With r²SCAN, we obtain for CuAuSn (I4/mmm, no. 139) (+1.5% (001) biaxial strain) an average volume per atom of 18.3 Å3/atom. Experiment gives LaCoO3 (Pm-3m) a volume of 11.15 Å³/atom (diffraction). With MACE-MPA-0 (machine-learned potential), we obtain for LaCoO3 (R-3c) an average volume per atom of 12.0 Å3/atom. Calculations on Tl7InS4 (P3m1) with r²SCAN yield an average volume per atom of 30.8 Å3/atom. With GGA-PBEsol, we obtain for Mg2CdO3 (P-3m1, no. 164) (+1.6% (10-10) biaxial strain) an average volume per atom of 10.8 Å3/atom. Calculations on TiMoGe2Si2 (Amm2) with HSE03 yield an average volume per atom of 14.4 Å3/atom. With SevenNet-l3i5 (machine-learned potential), we obtain for Mg6S3OSe2 (P1, no. 1) an average volume per atom of 21.8 Å3/atom. With GGA-PBEsol, we obtain for Al3Au4Sn (Im-3m, no. 229) an average volume per atom of 17.7 Å3/atom. Calculations on MgSbSe2I (C2/m, no. 12) with r2SCAN+SOC yield an average volume per atom of 28.5 Å3/atom. Experiment gives GaP (F-43m) a volume of 20.24 Å³/atom (diffraction). Calculations on GaP (Pa-3) with r²SCAN yield an average volume per atom of 18.7 Å3/atom. Calculations on Y2HfN3 (I4/mmm, no. 139) with HISS yield an average volume per atom of 13.3 Å3/atom. With SOGGA, we obtain for LiYS2 (P-3m1, no. 164) an average volume per atom of 19.7 Å3/atom. Calculations on Nb6Cr (C2/m, no. 12) (-1% [100] uniaxial strain) with HSE12s yield an average volume per atom of 17.0 Å3/atom.